{"compound": "La3FeAl2O9", "space_group": "#123", "system": "+2% biaxial strain in the (110) plane, other dimensions held", "method": "DFT (PBEsol)", "mean distance to the nearest neighbour [Å]": 2.061, "shortest distance from Al to its first shell of neighbours [Å]": 1.905, "longest distance from Al to its first shell of neighbours [Å]": 1.925}
{"compound": "Pb2CaFeO4", "space_group": "#47", "method": "DFT (PBEsol)", "density of states within about 0.2 eV of the Fermi level [states/eV per atom]": 0.267, "spin polarisation near the Fermi level [%]": -53.83, "largest spin moment on one atom [μB]": 2.919}
{"compound": "half-Heusler NbRuSb", "space_group": "#216", "method": "r2SCAN meta-GGA", "remark": "without LO-TO splitting", "highest zone-center phonon frequency [cm-1]": 230}
{"compound": "zinc oxide", "system": "+1.2% uniaxial strain along [0001]", "measured": "unstrained ZnO (P63mc): band gap 3.2 eV (300 K)", "method": "GW (G₀W₀@PBEsol)", "calculated band gap [eV]": 1.83}
{"compound": "TiTa5Ru6", "space_group": "#10", "method": "SCAN", "density of states within about 0.4 eV of the Fermi level [states/eV per atom]": 0.551}
{"compound": "Ca2FeMoBi4", "space_group": "P-4m2", "method": "MS2", "net magnetic moment [μB/atom]": 0.39}
{"compound": "InScO3", "space_group": "#12", "method": "MACE-MPA-0 (machine-learned potential)", "lowest optical phonon at the zone centre (negative if imaginary) [cm⁻¹]": 46.29}
{"compound": "VOCl", "space_group": "Pmmn", "system": "-0.8% biaxial strain in the (001) plane", "method": "vdW-DF2", "net magnetic moment [μB/atom]": 0.67}
{"compound": "Ge4SSeTe2", "space_group": "Pm", "system": "Pm order with 17% unlike pairs", "method": "rev-vdW-DF2", "lattice constant a [Å]": 4.516, "lattice constant b [Å]": 3.997, "lattice constant c [Å]": 11.11, "density [g/cm³]": 5.440, "mean distance to the nearest neighbour [Å]": 2.631}
{"compound": "In4Ga3P7", "space_group": "#160", "method": "PBE+D3", "mean electron effective mass [m_e]": 0.07}
{"compound": "Sn3Si5", "space_group": "P3m1", "method": "DFT-LDA", "density of states within about 0.2 eV of the Fermi level [states/eV per atom]": 0.230}
{"compound": "HfNb2CN2", "space_group": "#156", "method": "DFT-LDA", "density of states within about 0.2 eV of the Fermi level [states/eV per atom]": 0.401}
{"compound": "yttrium tantalate", "space_group": "#31", "measured": "YTaO4 (M' monoclinic, P2/c): formation enthalpy -2067 kJ/mol (powder, 298 K, oxide melt solution calorimetry with literature oxide enthalpies)", "method": "DFT (PBEsol)", "formation energy [eV/atom]": -3.15}
{"compound": "MgAl2TiO6", "space_group": "#123", "method": "DFT (PBEsol)", "volume [Å³/atom]": 9.3}
{"compound": "NbRuN2", "space_group": "#174", "system": "at 3 GPa", "method": "vdW-DF", "density of states within about 0.4 eV of the Fermi level [states/eV per atom]": 0.617}
{"compound": "MoS2", "system": "sheet", "method": "HSE06@PBE", "electron affinity [eV]": 3.71}
{"compound": "ScGa2AlO6", "space_group": "#146", "method": "PBE0", "calculated smallest direct gap [eV]": 6.735}
{"compound": "Sr2CdWO6", "space_group": "#44", "method": "DFT (PBEsol)", "calculated band gap [eV]": 2.90}
{"compound": "TaVO5", "space_group": "#26", "method": "r2SCAN meta-GGA", "formation energy [eV/atom]": -2.69}
{"compound": "vanadium(III) chloride", "system": "isolated sheet, +4.5% biaxial strain in its plane", "method": "DFT (PBE)", "net magnetic moment [μB/atom]": 0.50}
{"compound": "Cu3CTe", "space_group": "Pmmm", "method": "PET-OMAD-S (machine-learned potential)", "shear modulus (Hill average) [GPa]": 28.44, "Young's modulus (Hill average) [GPa]": 77.99}
{"compound": "Sb2Se2Te", "system": "isolated sheet, -1.6% biaxial strain in its plane", "method": "DFT-LDA", "remark": "doubtful", "electron affinity [eV]": 4.66}
{"compound": "Co2Si-type dinickel germanide", "system": "+1% biaxial strain in the (100) plane", "method": "DFT (PBE)", "longest distance from Ni to its first shell of neighbours [Å]": 2.818, "strain normal to the (100) plane [%]": -1.275}
{"compound": "AgAsO3", "space_group": "#15", "measured": "AgAsO3 (Pca21): volume 13.57 Å³/atom (diffraction)", "method": "PET-OMAD-S (machine-learned potential)", "volume [Å³/atom]": 14.4}